{"compound": "C12H18Cd2Cl4N6S2", "space_group": "P-1", "method": "PET-OMat-S+D3(BJ) (machine-learned potential)", "volume [Å³/atom]": 12.1, "experimental value": "volume = 12.17 Å³/atom (150 K, diffraction)"}
{"compound": "Ba2TlNbO6", "space_group": "R-3, rhombohedral", "system": "+0.8% axial strain in the [0001] direction", "method": "HSE06", "volume [Å³/atom]": 14.8}
{"compound": "Sc3CoGa3Ge2", "space_group": "P-62m", "system": "-0.75% uniaxial strain along [1-100]", "method": "HSE12s", "volume [Å³/atom]": 16.6}
{"compound": "CsCrSb2S7", "space_group": "C2, monoclinic", "method": "PBEsol", "volume [Å³/atom]": 29.4}
{"compound": "Ca3Y3As2PS3", "space_group": "Cm", "method": "r²SCAN", "volume [Å³/atom]": 24.0}
{"compound": "CdMg2ZnS4", "space_group": "P3m1, trigonal", "system": "P3m1 configuration, 10% heteroatomic pairs", "method": "r²SCAN", "volume [Å³/atom]": 22.5}
{"compound": "Cu2HgSnS4", "space_group": "I-42m, tetragonal", "system": "(001) in-plane biaxial strain of -3%", "method": "r2SCAN-L", "volume [Å³/atom]": 21.2}
{"compound": "Zn3CdHgSeTe4", "space_group": "Pm, monoclinic", "system": "-3% axial strain in the [010] direction", "method": "PBEsol", "volume [Å³/atom]": 29.0}
{"compound": "In2SnS", "space_group": "I-42d", "method": "MACE-MPA-0+D3(BJ) (machine-learned potential)", "volume [Å³/atom]": 30.4}
{"compound": "RuSbP", "space_group": "Pmn21, orthorhombic", "method": "PBEsol", "volume [Å³/atom]": 17.5}
{"compound": "VTe2", "space_group": "P63mc, hexagonal", "system": "(0001) in-plane biaxial strain of +2.25%", "method": "BEEF-vdW", "volume [Å³/atom]": 27.9, "experimental value": "unstrained VTe2 (C2/m): volume = 24.47 Å³/atom (diffraction)"}
{"compound": "Ge8SiC7", "space_group": "P3m1, trigonal", "system": "at 0.5 GPa", "method": "rev-vdW-DF2", "volume [Å³/atom]": 13.7}
{"compound": "β-HgS", "space_group": "F-43m, cubic", "system": "-3.6% axial strain in the [111] direction", "method": "HSE06", "volume [Å³/atom]": 25.6, "experimental value": "unstrained HgS (F-43m): volume = 25.05 Å³/atom (diffraction)"}
{"compound": "In3Ga4AlAs8", "space_group": "Pm, monoclinic", "method": "OFR2", "volume [Å³/atom]": 24.5}
{"compound": "Be2SnGeSb4", "space_group": "I-4", "method": "MACE-MPA-0 (machine-learned potential)", "volume [Å³/atom]": 27.2}
{"compound": "VWB4", "space_group": "Pmma, orthorhombic", "method": "PBEsol", "volume [Å³/atom]": 8.2}